| Compound | Space group | System | Functional | Remark | Result | expt. |
|---|---|---|---|---|---|---|
| double perovskite Cs₂AgAuCl₆ | I4/mmm, #139 | (100) surface, slab thickness = 3.6 Å | r²SCAN | - | electron affinity 5.0 eV | - |
| rhombohedral Pt₃Cu₅ | R3̄m, #166 | neutral platinum antisite on the copper site (site 2 of 3), copper-rich, 32 atoms/cell | PET-OMat-S (machine-learned potential) | - | formation energy 0.2 eV | - |
| cubic Fe₃SnC | Pm3̄m, #221 | - | AM05 | - | electronic density of states near the Fermi level (within about 0.4 eV) 1.178 states/eV per atom | - |
| AuAgBiSe3 | P21/m | (010) surface, 8.2 Å film | HSE | doubtful: it includes the strain energy of another functional's geometry | γ_surf 0.0 J m-2 | - |
| monoclinic MgGa₂Se₂Te₂ | C2, #5 | - | HSE | - | calculated energy gap 2.3 eV | - |
| Pd3In | Pm-3m | Cr substituting for In, 1 in 8 | HSE | - | electronic density of states near the Fermi level (within about 0.4 eV) 0.538 states/eV per atom; DOS spin polarization near EF 8.82 %; highest spin moment of any atom 3.774 μB | - |
| orthorhombic V₇Ru₅ | Cmmm, #65 | - | GGA-PBEsol | - | K0 268 GPa | - |
| chalcopyrite copper gallium telluride | I4̄2d, #122 | substitutional selenium on the copper site, 1 out of 16 | HSE | doubtful: it includes the strain energy of another functional's geometry | substitution energy E_sub 2.5 eV | - |
| cubic rubidium nickel fluoride | Pm3̄m, #221 | substitutional lithium on the nickel site, 1 out of 6 | HSE | doubtful | calculated largest Eg near the Fermi energy 3.006 eV | - |
| Mg2ScSn | P4/mmm | - | r²SCAN | - | electronic density of states near the Fermi level (within about 0.4 eV) 0.361 states/eV per atom | - |
| rhombohedral ordered InP₀.₆As₀.₄ | R3̄m, #166 | (112̄0) surface, slab thickness = 3.9 Å | BEEF-vdW | - | work function Φ 4.9 eV | - |
| tetragonal ScCu₂Si₂ | I4/mmm, #139 | substitutional zirconium on the scandium site, 1 out of 5 | r²SCAN | - | electronic density of states near the Fermi level (within about 0.4 eV) 0.229 states/eV per atom | - |
| Heusler MnCo₂Sn | - | substitutional cadmium on the tin site, 25% Cd-doped | HSE | - | electronic density of states near the Fermi level (within about 0.4 eV) 0.344 states/eV per atom; DOS spin polarization near EF -38.25 %; net μ_spin per cell 31.36 μB; highest spin moment of any atom 4.193 μB | - |
| TaRuCoZn | F-43m | (110) surface, 8.5 Å film | r2SCAN+rVV10 | - | γ_surf 3.0 J m-2 | - |
| tetragonal BaRuZnP | P4/nmm, #129 | (100) surface, slab thickness = 4.0 Å | BEEF-vdW | - | electronic density of states near the Fermi level (within about 0.2 eV) 1.119 states/eV per atom | - |
| orthorhombic Ti₃Ru | Immm, #71 | (010) surface, slab thickness = 6.7 Å | r2SCAN+rVV10 | - | work function Φ 4.6 eV | - |
| tetragonal silver tetrabromomercurate | I4̄2m, #121 | (101) surface, slab thickness = 10.7 Å | r2SCAN+SOC | - | electron affinity 4.9 eV | - |
| trigonal YScSe₂ | P3̄m1, #164 | neutral scandium antisite on the yttrium site, supercell of 36 atoms | r2SCAN+SOC | - | electronic density of states near the Fermi level (within about 0.4 eV) 0.616 states/eV per atom | - |
| monoclinic rubidium dibromoiodide | C2/m, #12 | - | GGA-PBEsol | - | electron effective mass m* 0.73 m0 | - |
| rhombohedral gallium(II) sulfide | R3̄m, #166 | substitutional tungsten on the gallium site, 1 out of 14 | HSE06+D3(BJ) | doubtful | calculated largest Eg near the Fermi energy 0.879 eV | GaS (3-layer polytype, R-3m): band gap = 2.55 eV (film, room-temperature photoluminescence) |
| Ga4NP2As | P-4m2 | Si substituting for As, 1 in 4 | GGA-PBEsol | doubtful | net μ_spin per cell 0.259 μB; highest spin moment of any atom 0.055 μB | - |
| GeTe | P3m1 | sheet, 3 layers | vdW-DF-C09 | doubtful | work function Φ 4.7 eV | GeTe (R3m): work function = 4.8 eV (2e+20 carriers per cm³, p-type, from Al-Al2O3-GeTe junction, tunnelling) |
| LuCu2Si2 | I4/mmm | (100) surface, 5.8 Å film | r2SCAN+SOC | - | work function Φ 4.4 eV | - |
| Hf2TaC2N | P3m1 | - | r²SCAN | - | a 3.222 Å; c 7.863 Å | - |